DFT results

With EAM (force field), we obtain for purple plague (AuAl2) [Fm-3m] a volume of 19.9 Å³/atom. In the lab, it shows a volume of 18.00 Å³/atom (diffraction).
Calculations on ordered In0.5Ga1.5O3 [R3, rhombohedral] with B3LYP yield a theoretical widest gap near the Fermi level of 3.818 eV and a theoretical gap between filled and empty levels of 3.818 eV. Experimentally, In0.5Ga1.5O3 (alloy) has a band gap of 4.55 eV (film).
Calculations on a neutral B vacancy (site 4 of 5) in Al3B5N8 [Cm] (32-atom cell) with DFT-LDA (remark: doubtful: the moment doesn't fit the electron count, so bands are partly filled on this k-mesh) yield a net spin moment of the cell of 1.248 μB and a largest spin moment on one atom of 0.181 μB.
Calculations on the (11-20) surface of Mg4SeTe3 [P3m1] (4.5 Å film) with r²SCAN+rVV10 (remark: doubtful: it includes the strain energy of another functional's geometry) yield a surface energy of 0.40 J/m2.
With GGA-PBE, we obtain for the (100) surface of Ga2AlAs3 [Imm2] (6.1 Å film) a surface energy of 0.66 J/m2.
With DFT-LDA, we obtain for the (11-20) face of Sr2CaF6 [P-3m1, trigonal] (3.9 Å thick) a mean distance to the nearest neighbour of 2.270 Å, a distance between the film's outermost nuclei of 2.112 Å and a shortest distance between two atoms of 2.200 Å.
With GGA-PBEsol, we obtain for C_i⁰ in K2PdC2 [P-3m1, trigonal] (30-atom simulation cell, with respect to the elemental phases) (remark: doubtful) a defect formation energy of 3.17 eV.
Calculations on the (110) face of potassium (K) [Im-3m, cubic] (11.1 Å thick) with MACE-MPA-0 (machine-learned potential) yield a surface energy of 0.06 J/m2. Experimentally, K (bcc, Im-3m) has a mean surface energy of 0.149 J/m².
Calculations on the (001) face of ReSTe [F-43m, cubic] (5.1 Å thick) with BLYP yield a work function of 4.45 eV.
With MACE-MPA-0 (machine-learned potential), we obtain for BaSrTiSnO6 [Pmm2] a shear modulus (Hill average) of 78.80 GPa, a Young's modulus (Hill average) of 195.0 GPa, a highest zone-centre vibration of the computed cell of 710.0 cm⁻¹, a Poisson's ratio (Hill average) of 0.237, a longitudinal speed of sound in a polycrystal of 6.195 km/s and a transverse speed of sound in a polycrystal of 3.635 km/s.
With GGA-PBE, we obtain for Pt4BiSb7 [R3, rhombohedral] a density of states within about 0.4 eV of the Fermi level of 0.235 states/eV per atom and an energy of mixing from PtBi2 and PtSb2 in the Pa-3 structure of 6.685 meV/atom.
Calculations on the (100) face of Ti3CN2 [P2_1/m, monoclinic] (15.7 Å thick) with DFT-LDA (remark: doubtful: it includes the strain energy of another functional's geometry) yield a surface energy of 3.52 J/m2.
Calculations on the (010) face of beta-tungsten diphosphide (5.6 Å thick) with GGA-PBE yield a work function of 5.01 eV.
With SevenNet-l3i5 (machine-learned potential), we obtain for NiCo2Si6 [P-3m1] a volume of 12.9 Å³/atom.
With r²SCAN+D3(BJ)-ATM, we obtain for an isolated sheet of TiPBr [P3m1, trigonal] (1L) an energy of formation of -0.97 eV/atom.
Calculations on rutile-type zirconia with HSE06 hybrid DFT yield a theoretical band gap of 5.28 eV. In the lab, ZrO2 (P21/c) shows a band gap of 5.5 eV.